First-principles data

[HSE12] α-HGaO2 (Pnma): calculated band-gap energy = 6.0 eV [experiment: HGaO2 (Pnma): band gap = 4.9 eV (nanostructure, UV-vis absorption)]
[DFT-PBEsol] (110)-oriented Fe6PtPdNi2 surface (P4mm), 7.5-Å-thick slab: calculated band-gap energy = 0.0 eV
[WC] (100)-oriented ordered W0.75Mo0.25C surface (Imm2), 5.8-Å-thick slab: calculated band-gap energy = 0.0 eV
[DFT-HSE06] TiHf5Zr3 (P-62m): calculated band-gap energy = 0.0 eV
[DFT-PBEsol] ordered Cd0.4Zn0.6Se (I-4m2): calculated band-gap energy = 0.8 eV
[r2SCAN+rVV10+SOC] LaO2 (C2/m): calculated band-gap energy = 3.9 eV
[DFT-HSE06] (010)-oriented La2YRhPd2Sn3 surface (Amm2), 13.1-Å-thick slab: calculated band-gap energy = 0.0 eV
[DFT-r2SCAN] AgBS2 (I-42d): calculated band-gap energy = 2.3 eV
[HISS] (001)-oriented Pb2CdTe3 surface (Immm), 19.9-Å-thick slab: calculated band-gap energy = 0.7 eV
[DFT (LDA)] (100)-oriented Ag3Al surface (C2/m), 10.0-Å-thick slab: calculated band-gap energy = 0.0 eV
[DFT-HSE06] (10-10)-oriented Mg3RhPt2 surface (P-3m1), 7.6-Å-thick slab: calculated band-gap energy = 0.0 eV
[HISS] lisiguangite (CuPtBiS3): calculated band-gap energy = 1.8 eV
[PBEsol+D3(BJ)] Al3GaGe4Se4 (Pm): calculated band-gap energy = 0.5 eV
[HISS+SOC] (001)-oriented SrAg2GeS4 surface (I222), 11.4-Å-thick slab: calculated band-gap energy = 2.6 eV [experiment: bulk SrAg2GeS4 (tetragonal Ag2BaGeS4 type, I-42m): band gap = 1.73 eV (powder, diffuse reflectance)]
[vdW-DF] Cu4Zn2Si2S6TeSe (Pm): calculated band-gap energy = 0.8 eV
[DFT-HSE06] (001)-oriented TlZnCl3 surface (C2/m), 9.7-Å-thick slab: calculated band-gap energy = 5.3 eV
[LDA+SOC] Co3Ge2 (R-3m), (10-11) surface, 4.2 Å film: calculated band-gap energy = 0.0 eV
[DFT-HSE06] Ge8Sn4SeSTe10 (Cm) (remark: doubtful: the cells may differ in a second way, such as a distortion that only some of them made, so their differences needn't come from the stated change): calculated band-gap energy = 0.5 eV
[DFT-r2SCAN] (111)-oriented bcc vanadium surface, 7.7-Å-thick slab: calculated band-gap energy = 0.0 eV [experiment: bulk V (Im-3m): band gap = 0 eV (a metal, no gap)]
[DFT-HSE06] (11-20)-oriented CoNi5 surface (P-6m2), 7.3-Å-thick slab: calculated band-gap energy = 0.0 eV
[DFT-r2SCAN] Ba2Ca4AlPb (P-1): calculated band-gap energy = 0.0 eV
[DFT-HSE06] (10-10)-oriented TaW4Mo surface (P-3m1), 11.7-Å-thick slab: calculated band-gap energy = 0.0 eV
[DFT-HSE06] (001)-oriented Ti4Pd4Zn surface (I4/mmm), 7.6-Å-thick slab: calculated band-gap energy = 0.0 eV
[DFT-HSE06] (110)-oriented Nb2Au3 surface (I4/mmm), 8.1-Å-thick slab: calculated band-gap energy = 0.0 eV